First-principles data

BeCd3Se4 (space group P-43m), gallium substituting for cadmium (Ga_{Cd}), 1/12 substitution / r2SCAN / length of lattice vector a 5.881 Å / average distance from the dopant site to its 4 nearest neighbors 2.562 Å / lattice volume change on a per-atom basis -0.066 %
RuB2 (space group Pmmn), Si substituting for Ru, 12.5% Si / r2SCAN / length of lattice vector a 2.881 Å / lattice parameter b 4.631 Å / lattice parameter c 4.000 Å / average distance from the dopant site to its 8 nearest neighbors 2.148 Å / lattice volume change on a per-atom basis -0.720 %
rhombohedral LaGaO3 / HSE06 / length of lattice vector a 5.526 Å / lattice parameter c 13.32 Å [measured: a = 5.579, c = 13.54 Å (high-temperature, LaAlO3 type, high-temperature phase, hexagonal axes)]
MgNiAu6 (space group P4/mmm), calcium substituting for magnesium (Ca_{Mg}), 1/4 substitution / r2SCAN / length of lattice vector a 5.820 Å / lattice parameter c 3.965 Å / average distance from the dopant site to its 12 nearest neighbors 2.959 Å / lattice volume change on a per-atom basis 1.687 %
γ-InSe (space group R3m), vanadium substituting for selenium (site 1 of 2), 1/14 substitution / r²SCAN+D3(BJ) / length of lattice vector a 4.008 Å / lattice parameter c 24.52 Å / average distance from the dopant site to its 3 nearest neighbors 2.831 Å / lattice volume change on a per-atom basis -4.168 %
Ag3Cu (space group P-6m2), nickel substituting for copper (Ni_{Cu}), 1/9 substitution / r2SCAN (remark: doubtful: the k-mesh, or the interpolation on it, may be too coarse) / length of lattice vector a 2.827 Å / lattice parameter c 9.204 Å
Ag2Te2O7 (space group Imma) / r2SCAN / length of lattice vector a 7.300 Å / lattice parameter b 10.23 Å / lattice parameter c 7.577 Å [measured: a = 7.266, b = 10.143, c = 7.602 Å (on the paper's own axes)]
HfTi5N5 (space group C2/m) / r2SCAN / length of lattice vector a 9.593 Å / lattice parameter b 4.311 Å / lattice parameter c 6.045 Å
L12 ZrAl3, lutetium substituting for zirconium (Lu_{Zr}), 1/8 substitution / r2SCAN / length of lattice vector a 4.092 Å / average distance from the dopant site to its 12 nearest neighbors 2.904 Å / lattice volume change on a per-atom basis 0.694 %
K2PdF3Cl (space group Amm2), copper substituting for palladium (Cu_{Pd}), 1/4 substitution / HSE06 / length of lattice vector a 3.642 Å / lattice parameter b 9.739 Å / lattice parameter c 8.162 Å / average distance from the dopant site to its 4 nearest neighbors 1.973 Å / lattice volume change on a per-atom basis -0.481 %
AgCu2PS4 (space group Pmn2_1), manganese substituting for phosphorus (Mn_{P}), 1/4 substitution / r2SCAN / length of lattice vector a 7.621 Å / lattice parameter b 6.301 Å / lattice parameter c 6.192 Å / average distance from the dopant site to its 4 nearest neighbors 2.175 Å / lattice volume change on a per-atom basis 0.656 %
Ca3Cu2Ga9 (space group Immm), Si substituting for Ga (6-fold site), 11.1% Si / r2SCAN / length of lattice vector a 4.209 Å / lattice parameter b 9.741 Å / lattice parameter c 12.37 Å / average distance from the dopant site to its 6 nearest neighbors 2.619 Å / lattice volume change on a per-atom basis -0.059 %
ordered In0.25Al0.75P0.5Sb0.5 (space group Cmm2), sulfur substituting for antimony (S_{Sb}), x_S = 12.5% / r2SCAN / length of lattice vector a 8.195 Å / lattice parameter b 8.329 Å / lattice parameter c 5.941 Å / average distance from the dopant site to its 4 nearest neighbors 2.504 Å / lattice volume change on a per-atom basis -2.241 %
Zn3SSe2 (space group P3m1) / r2SCAN / length of lattice vector a 3.936 Å / lattice parameter c 19.39 Å
YAl3C3 (space group P63/mmc), Zn substituting for Al (3-fold site), 1 in 24 / r2SCAN / length of lattice vector a 3.425 Å / lattice parameter c 17.26 Å / average distance from the dopant site to its 3 nearest neighbors 2.029 Å / lattice volume change on a per-atom basis 0.360 %
In3N2P (space group Cc), selenium substituting for phosphorus (Se_{P}), 1/6 substitution / r2SCAN / length of lattice vector a 11.25 Å / lattice parameter b 6.535 Å / lattice parameter c 7.088 Å / average distance from the dopant site to its 4 nearest neighbors 2.659 Å / lattice volume change on a per-atom basis 1.217 %
rock-salt TaC (space group Fm-3m), Al substituting for Ta, 12.5% Al / r2SCAN / length of lattice vector a 4.439 Å / average distance from the dopant site to its 6 nearest neighbors 2.179 Å / lattice volume change on a per-atom basis -1.566 %
Ti2MoNi9 (space group P4/mmm), iron substituting for nickel (Fe_{Ni}) (site 3 of 4), 1/36 substitution / r2SCAN / length of lattice vector a 3.566 Å / lattice parameter c 10.84 Å / average distance from the dopant site to its 12 nearest neighbors 2.522 Å / lattice volume change on a per-atom basis -0.130 %
CmO2 (space group Fm-3m) / PBEsol / length of lattice vector a 5.358 Å
AcGaF6 (space group R-3m) / HSE06 / length of lattice vector a 7.161 Å / lattice parameter c 6.960 Å
HgIn2Se2Te2 (space group C2), zinc substituting for indium (Zn_{In}) (site 1 of 2), 1/10 substitution / r2SCAN / length of lattice vector a 8.568 Å / lattice parameter b 11.97 Å / lattice parameter c 6.130 Å / average distance from the dopant site to its 4 nearest neighbors 2.563 Å / lattice volume change on a per-atom basis -1.794 %
ZnSiO3 (space group Ibam) / HSE06 / length of lattice vector a 9.396 Å / lattice parameter b 10.91 Å / lattice parameter c 5.470 Å
La3Fe2Sn7 (space group P2/m), barium substituting for lanthanum (Ba_{La}) (next to 4 Fe and 10 Sn), 1/6 substitution / PBEsol / length of lattice vector a 4.656 Å / lattice parameter b 4.657 Å / lattice parameter c 13.83 Å / average distance from the dopant site to its 14 nearest neighbors 3.545 Å / lattice volume change on a per-atom basis 1.767 %
NbW3Se6Te2 (space group Pm) / r²SCAN+rVV10 / length of lattice vector a 5.886 Å / lattice parameter b 3.401 Å / lattice parameter c 13.37 Å